{"formula": "Rb2V2BrCl5", "sg": "Amm2, no. 38", "xc": "GGA-PBEsol", "remark": "not the ground state; doubtful: the cells may be in different spin or electronic states, so their differences needn't come from the stated change", "volume per atom [Å^3/atom]": 24.9}
{"formula": "2H delafossite CuAlO2", "xc": "GGA-PBEsol", "volume per atom [Å^3/atom]": 9.9, "experimental value": "volume = 9.99 Å³/atom (diffraction)"}
{"formula": "ordered Cd0.5Hg0.5Te", "sg": "Pmm2, no. 25", "xc": "GGA-PBEsol", "volume per atom [Å^3/atom]": 34.3}
{"formula": "Cs2Na2HfTe4", "sg": "C222, no. 21", "xc": "HSE", "volume per atom [Å^3/atom]": 45.4}
{"formula": "AgSbS", "sg": "Pnma", "xc": "r²SCAN", "volume per atom [Å^3/atom]": 27.1}
{"formula": "LaZnSi", "sg": "P-6m2, no. 187", "case": "+2% biaxial strain in the (0001) plane", "xc": "HSE", "volume per atom [Å^3/atom]": 23.3}
{"formula": "ZrGeO4", "sg": "I41/a", "case": "at 5 GPa", "xc": "PET-OMAD-S (machine-learned potential)", "volume per atom [Å^3/atom]": 10.2, "experimental value": "ZrGeO4 (I41/a) at ambient pressure: volume = 10.41 Å³/atom (diffraction)"}
{"formula": "WCoCuAl", "sg": "P4mm, no. 99", "xc": "WC", "volume per atom [Å^3/atom]": 12.7}
{"formula": "LaY2Rh3C6", "sg": "C2", "xc": "HSE", "volume per atom [Å^3/atom]": 13.8}
{"formula": "Pd2B", "sg": "Pnnm, no. 58", "case": "-3.6% biaxial strain in the (100) plane", "xc": "optB88-vdW", "volume per atom [Å^3/atom]": 12.7, "experimental value": "unstrained Pd2B (Pnnm): volume = 12.47 Å³/atom (diffraction)"}
{"formula": "Zr2TiC", "sg": "P-6m2, no. 187", "xc": "r2SCAN+SOC", "volume per atom [Å^3/atom]": 17.2}
{"formula": "GaAl3As3Sb", "sg": "P3m1, no. 156", "case": "-2.4% biaxial strain in the (0001) plane", "xc": "B1WC", "volume per atom [Å^3/atom]": 23.1}
{"formula": "ordered Sc0.75Al0.25N", "sg": "Cmmm, no. 65", "xc": "PET-OMAD-S (machine-learned potential)", "volume per atom [Å^3/atom]": 10.5}
{"formula": "CaLaNi", "sg": "I4mm", "xc": "GGA-PBEsol", "volume per atom [Å^3/atom]": 26.4}
{"formula": "Ag2GeTe2O", "sg": "Cmc21", "xc": "HSEsol", "volume per atom [Å^3/atom]": 25.4}
{"formula": "ordered Si0.125Ge0.875", "sg": "P-4m2, no. 115", "case": "-1% uniaxial strain along [110]", "xc": "HISS", "volume per atom [Å^3/atom]": 22.0}
{"formula": "VAl", "sg": "Cmmm", "xc": "PET-OMat-S (machine-learned potential)", "volume per atom [Å^3/atom]": 14.3}
{"formula": "Ba2Ag5LaSe5S", "sg": "Cm", "case": "+0.5% biaxial strain in the (010) plane", "xc": "PET-OMat-S (machine-learned potential)", "volume per atom [Å^3/atom]": 26.9}
{"formula": "TiNH", "sg": "F-43m, no. 216", "xc": "MS2", "volume per atom [Å^3/atom]": 8.5}
{"formula": "D022 TaAl3", "case": "+1% biaxial strain in the (001) plane", "xc": "SCAN", "volume per atom [Å^3/atom]": 15.7, "experimental value": "unstrained TaAl3 (I4/mmm): volume = 15.75 Å³/atom (293 K, diffraction)"}
{"formula": "BaMg2O3", "sg": "Immm, no. 71", "case": "at 4 GPa", "xc": "rMS-RPBEl", "volume per atom [Å^3/atom]": 13.2}
{"formula": "anatase (TiO2)", "case": "+0.75% uniaxial strain along [100]", "xc": "PET-MAD-S 1.6+D3(BJ) (machine-learned potential)", "volume per atom [Å^3/atom]": 11.3, "experimental value": "unstrained TiO2 (I41/amd): volume = 11.35 Å³/atom (298 K, diffraction)"}
{"formula": "GaNbO4", "sg": "C2/m, no. 12", "xc": "optPBE-vdW", "volume per atom [Å^3/atom]": 12.9, "experimental value": "GaNbO4 (C2): volume = 12.59 Å³/atom (diffraction)"}
{"formula": "Sc2NbZn", "sg": "P4/mmm, no. 123", "xc": "r²SCAN", "volume per atom [Å^3/atom]": 19.5}